DFT results

[GGA-PBE] WTaCo6 in P-6m2, hexagonal: total magnetic moment per atom = 0.19 μB per atom
[PET-MAD-S 1.6 (machine-learned potential)] Sn2HfTiO6 in Amm2, orthorhombic, -2.4% uniaxial strain along [001]: strain energy E_s = 2.750 meV atom⁻¹, axial stress under uniaxial loading (tensile positive) = -2.718 GPa
[GGA-PBEsol] MnFe2Ni9 in Cmmm, +3% biaxial strain in the (100) plane, other dimensions held: calculated band gap = 0.00 eV
[GGA-PBE] IrAl in P3m1, trigonal, -3% biaxial strain in the (0001) plane: cell length a = 2.777 angstrom, lattice parameter c = 16.79 angstrom, density = 12.99 g/cm3, mean nearest-neighbour distance = 2.565 angstrom, shortest Ir–neighbor distance in the first coordination shell = 2.533 angstrom, maximum first-shell bond length around iridium = 2.862 angstrom [experiment: unstrained IrAl (Pm-3m): density = 13.709 g/cm³ (X-ray)]
[PET-OMat-S (machine-learned potential)] Zn3SSeTe in Imm2, orthorhombic: mean atomic volume = 24.3 Å³ per atom
[LDA+U] Li2VNbO6 in Fm-3m, cubic (remark: doubtful): m_e* = 0.40 m_e
[vdW-DF-cx] alpha-Sr2VO4 in I4/mmm, -0.75% biaxial strain in the (110) plane: total magnetic moment per atom = 0.12 μB per atom
[SCAN] Na4OsN2S in P4/mmm: density of states within about 0.2 eV of the Fermi energy = 0.146 states/eV per atom
[PBE+U] Co6OF11 in Amm2, orthorhombic: formation energy per atom = -2.25 eV atom⁻¹
[GGA-PBEsol] MgCdZn2S4 in Pm, monoclinic: density = 3.844 g/cm3, mean nearest-neighbour distance = 2.360 angstrom, cell length a = 6.761 angstrom, b-axis lattice constant = 3.916 angstrom, lattice parameter c = 6.835 angstrom, angle between the a and c axes of the conventional cell = 109.1 deg
[GGA-PBEsol] pyrargyrite (Ag3SbS3): m_e* = 0.41 m_e
[revTPSS] Hf2ZrC3 in C2/m, monoclinic: density of states within about 0.4 eV of the Fermi energy = 0.146 states/eV per atom
[GGA-PBE] 4H-ZnS in P63mc, started as P63mc: cell length a = 3.848 angstrom, lattice parameter c = 12.60 angstrom, density = 4.006 g/cm3, mean nearest-neighbour distance = 2.358 angstrom, smallest separation between any zinc atom and another atom = 2.357 angstrom [experiment: a = 3.82, c = 12.48 Å (4H); ZnS (β, hexagonal 6mm, P63mc): density = 4.1 g/cm³ (single crystal)]
[PBE+D3(BJ)] ordered ReS1.5Se0.5 in P-3m1, trigonal: mean atomic volume = 17.3 Å³ per atom
[GGA-PBE] Cu2NiAg in F-43m, at 10 GPa: mean atomic volume = 12.4 Å³ per atom
[HSE06@PBE] Mg3HgO4 in Cmmm, -1.5% biaxial strain in the (100) plane: calculated band gap = 2.22 eV
[GW (G₀W₀@PBE)] HfZrGe2O8 in I-4, tetragonal: calculated band gap = 5.76 eV
[revPBE] Fe4Co3Pt in P4/mmm, tetragonal (remark: doubtful: it includes the strain energy of another functional's geometry): formation energy per atom = -0.07 eV atom⁻¹
[PBE+U] Ba4EuHf4S13 in I4/mmm, tetragonal: total magnetic moment per atom = 0.32 μB per atom
[GGA-PBEsol] delta-Ni5Ga3: cell length a = 6.669 angstrom, b-axis lattice constant = 7.427 angstrom, lattice parameter c = 3.697 angstrom, density = 9.118 g/cm3, mean nearest-neighbour distance = 2.436 angstrom [experiment: a = 6.72, b = 7.53, c = 3.77 Å (diffraction, on the paper's own axes)]
[GGA-PBE] Sc2InAlO6 in R3, rhombohedral: calculated band gap = 3.86 eV
[SevenNet-0 (machine-learned potential)] TiSe2O6 in P21/c, monoclinic, +3% biaxial strain in the (100) plane: strain energy E_s = 1.556 meV atom⁻¹, half-trace of the in-plane stress tensor (compression negative) = 0.596 GPa
[PW91] NbCo6Ge3Si3 in P6mm: density of states within about 0.4 eV of the Fermi energy = 0.654 states/eV per atom
[GGA-PBEsol] BaMoP2O8 in C2/m, monoclinic, -0.8% biaxial strain in the (001) plane (remark: doubtful: differences from other cells or methods may come from unequal k-meshes, smearings or other settings): max. atomic spin moment m_s = 1.667 μB [experiment: BaMoP2O8 (C2/m): ordered moment = 1.42 μB (for Mo, with a calculated covalent form factor, at 1.5 K, by neutron diffraction, on a powder)]